[DFT (r2SCAN)] MgHfSb2O8 (Immm): atomic volume = 11.7 Å3/atom
[DFT-PBEsol] tetragonal ZnIn22SnO32 (P-42m): atomic volume = 14.1 Å3/atom
[DFT (r2SCAN)] tetragonal HfMoC2 (P4/mmm): atomic volume = 11.3 Å3/atom
[r2SCAN+rVV10] tetragonal KAuS (I4/mmm): atomic volume = 30.7 Å3/atom; vs observed: KAuS (Cmcm): volume = 26.89 Å³/atom (diffraction)